[r2SCAN+rVV10] Ag2CdP8 in P21/c: total magnetic moment per atom = 0.00 μB per atom
[HSE06] Ge6 La3 N11 in P4bm, #100: computed minimum direct energy gap = 4.28 eV
[r2SCAN+D4, an upper bound] Bi2 Ge1 Se4 in Cm, #8: stabilisation energy of the polar phase relative to the non-polar reference = 1.3 meV/atom, barrier height ΔE for switching the polarization from +P to −P = 1.3 meV/atom
[r²SCAN] Sb2 Sn2 Sr1(0001) in R-3m, #166: valence band maximum below the vacuum level = 3.78 eV
[r2SCAN+rVV10] BaCuSbF in P4/nmm, (101) surface: work function φ = 4.01 eV
[r²SCAN] BeCN2 in Cmc21: computed energy band gap = 1.32 eV
[r2SCAN+rVV10] B1 F6 P1(11-1) in P1, #1: surface energy per unit area = 0.10 J m⁻²
[r2SCAN+U] BeV2O6 in C2: volume = 13.9 A^3/atom
[the bands' velocities (r2SCAN, with PBEsol's spin-orbit correction)] B2 Hf2 N2 Sc1 in P63/mmc, #194, spin-orbit: if heavy: unscreened plasma frequency (r2SCAN, spin-orbit corrected where applicable) = 4.07 eV
[r²SCAN] As3 Cu2 P1 Si2 in P21/m, #11: volume = 20.2 A^3/atom
[r²SCAN] Mo1 O6 Ta2(100) in P42/mnm, #136: surface energy per unit area = 1.46 J m⁻²
[r2SCAN+rVV10] Ca2 N2 Y1 in R-3m, #166: lowest principal plasma energy = 0.42 eV, plasma frequency anisotropy ωp,mid/ωp,max along the principal axes = 1, fraction of incident solar radiation absorbed by a flat surface = 72 %, luminous transmittance in daylight (10 nm film) = 65 %, plasmonic quality factor −ε1/ε2 at 1064 nm = 0.00, reflectance (1064 nm) = 22 %
[r²SCAN] Mg2TiO3 in P-1, (-213) surface: valence band maximum below the vacuum level = 2.10 eV
[HSE06, with r2SCAN's spin-orbit correction] Mg5ZnSn6Sb12 in P1: computed photodiode band gap = 0.68 eV
[evGW0 from r2SCAN] cubic AlN in F-43m, #216: Eg^dir (evGW₀) = 6.52 eV; vs lab value: AlN (F-43m): smallest direct gap 5.93 eV (film, spectroscopic ellipsometry)
[Meep, on r2SCAN with the gap of HSE06] Ba2AgReN4 in P21/m: wire-grid polarizer extinction ratio at 193 nm = 36.3 dB, WGP transmittance at 193 nm = 27 %
[PBEsol] CaZr2NbIn2 in P4/mmm: shear modulus of elasticity = 32 GPa, tensile modulus = 84 GPa
[r²SCAN] HgCd2ZnSb4 in Pc, temperature: 300: phonon thermal conductivity along the c axis at 300 K from r2SCAN Boltzmann transport calculations = 0.58 W m-1 K-1
[r2SCAN+rVV10] Pt1 Se6 V2(20-1) in C2/m, #12: surface energy per unit area = 0.22 J m⁻²
[r²SCAN] Ca1 Cu2 O4 in I41/a, #88: bulk modulus B0 = 132 GPa
[r²SCAN] B2 HfRu in Pm-3m: volume = 16.9 A^3/atom; vs lab value: volume 16.77 Å³/atom (diffraction)
[r²SCAN] WBSe3 in R-3m: ion-clamped dielectric constant (r²SCAN) = 9.97
[HSE06] Ba2 O6 Sr1 W1 in R-3, #148: enthalpy of formation = -2.78 eV per atom
[r²SCAN] OsIr in Pmma: enthalpy of formation = 0.03 eV per atom
[r²SCAN] Be3 O4 Sr1 in P-62c, #190, temperature: 300: phonon thermal conductivity along the c axis at 300 K from r2SCAN Boltzmann transport calculations = 8.84 W m-1 K-1
[HSE06] Br1 I1 Mg1 Te2 Zr1 in P3m1, #156: computed energy band gap = 0.00 eV
[r²SCAN] C1 N1 Zr2 in Fd-3m, #227: total magnetic moment per atom = 0.00 μB per atom
[r²SCAN] orthorhombic perovskite SrNbO3(121): work function φ = 2.64 eV
[r2SCAN+rVV10] Bi2 O7 Ti2 in P212121, #19: enthalpy of formation = -2.48 eV per atom
[HSE06] La1 N3 Nb2 O3 Sr1 in P1, #1: total magnetic moment per atom = 0.00 μB per atom
[r²SCAN] Hf1 Mg1 S3 in R3c, #161: bulk modulus B0 = 87 GPa
[r2SCAN+rVV10] Bi1 Ca1 Te2 Y2 in Immm, #71: volume = 30.6 A^3/atom